r²SCAN+SOC run on CaIn2SnO6 (space group R3), at 6 GPa finished: cell volume per atom = 12.6 Å^3/atom
PBEsol run on K3RbIn2Sb2 (space group Pm, monoclinic) finished: cell volume per atom = 36.5 Å^3/atom
HSE06 run on Ge5Se4Te (space group I4/mmm, tetragonal) finished: cell volume per atom = 23.1 Å^3/atom
r²SCAN+rVV10 run on Ga2Si4O11 (space group P-1) finished: cell volume per atom = 13.4 Å^3/atom
LDA run on zinc-blende BP finished: cell volume per atom = 11.3 Å^3/atom [experiment: volume = 11.68 Å³/atom (diffraction)]
SOGGA run on ZrTa3C4 (space group Cmmm, orthorhombic) finished: cell volume per atom = 11.3 Å^3/atom
OFR2 run on Pt2CuGa (space group P4/mmm, tetragonal) finished: cell volume per atom = 13.8 Å^3/atom
PBEsol run on ZnSiN2 (space group I-42d), at 1.5 GPa finished: cell volume per atom = 10.2 Å^3/atom
PET-OMat-S (machine-learned potential) run on Ba4ZnCd (space group Cmmm, orthorhombic) finished: cell volume per atom = 45.8 Å^3/atom
SevenNet-0 (machine-learned potential) run on CaMgAu2Sn (space group I-4m2) finished: cell volume per atom = 23.7 Å^3/atom
PET-MAD-S 1.6 (machine-learned potential) run on GaAl4P5 (space group I-4), +0.5% biaxial strain in the (110) plane finished: cell volume per atom = 20.6 Å^3/atom
r2SCAN run on Sn2GeSi7 (space group Imm2) finished: cell volume per atom = 23.0 Å^3/atom
HSE06 run on MgPb3SnS5 (space group R3m, rhombohedral), uniaxial strain ∥ [0001]: -1.2% finished: cell volume per atom = 24.2 Å^3/atom
PET-OMAD-S (machine-learned potential) run on Hf4CuGeC2 (space group P-6m2, hexagonal) finished: cell volume per atom = 15.3 Å^3/atom
r²SCAN+SOC run on VRu2Zn (space group P4/mmm, tetragonal), at 16 GPa finished: cell volume per atom = 12.5 Å^3/atom
r²SCAN+D3(BJ)-ATM run on La2Hf2O7 (space group C2/m, monoclinic) finished: cell volume per atom = 17.9 Å^3/atom
r2SCAN run on CdSnZn2Te4 (space group C2/m, monoclinic), +1% biaxial strain parallel to (010) finished: cell volume per atom = 26.8 Å^3/atom
PBEsol run on Hg3Zn3Se4Te2 (space group Cm, monoclinic) finished: cell volume per atom = 27.3 Å^3/atom
MEAM (force field) run on MnCo2Ni2 (space group C2/m) finished: cell volume per atom = 11.2 Å^3/atom
r²SCAN+D3(BJ) run on NaCl-type SrSe, -1.2% biaxial strain parallel to (001) finished: cell volume per atom = 29.7 Å^3/atom [experiment: unstrained SrSe (Fm-3m): volume = 30.23 Å³/atom (diffraction)]
r2SCAN run on Cs2NiO2 (space group I4/mmm) finished: cell volume per atom = 26.3 Å^3/atom
PBEsol run on Sr4Zn2SbAsBi2 (space group Cm, monoclinic) finished: cell volume per atom = 31.2 Å^3/atom
HSE06 run on Ti2Se (space group P63/mmc, hexagonal), -1.2% biaxial strain parallel to (0001) finished: cell volume per atom = 16.9 Å^3/atom [experiment: unstrained Ti2Se (Pnnm): volume = 16.46 Å³/atom (diffraction)]
WC run on HfTi2C3 (space group P3m1) finished: cell volume per atom = 13.8 Å^3/atom
HSE06 run on CsRb2Br3F6 (space group C2/m, monoclinic) finished: cell volume per atom = 29.3 Å^3/atom
r2SCAN run on Mg2SiSe4 (space group I-42m, tetragonal) finished: cell volume per atom = 27.1 Å^3/atom
PBEsol run on In5Si (space group P2/m) finished: cell volume per atom = 24.0 Å^3/atom
PBEsol+D3(BJ) run on InGa2AlAs2P2 (space group P2, monoclinic) finished: cell volume per atom = 22.0 Å^3/atom
OFR2 run on AgAlO2 (space group P63/mmc, hexagonal), uniaxial strain ∥ [1-100]: +2.25% finished: cell volume per atom = 11.1 Å^3/atom [experiment: unstrained AgAlO2 (P63/mmc): volume = 11.09 Å³/atom (diffraction)]
SevenNet-0 (machine-learned potential) run on VIrPd (space group P63/mmc, hexagonal) finished: cell volume per atom = 14.4 Å^3/atom
HSE06 run on BeZn3Se4 (space group R3m, rhombohedral) finished: cell volume per atom = 21.6 Å^3/atom
r²SCAN+D3(BJ) run on ZrTiBr8 (space group P2, monoclinic) finished: cell volume per atom = 31.1 Å^3/atom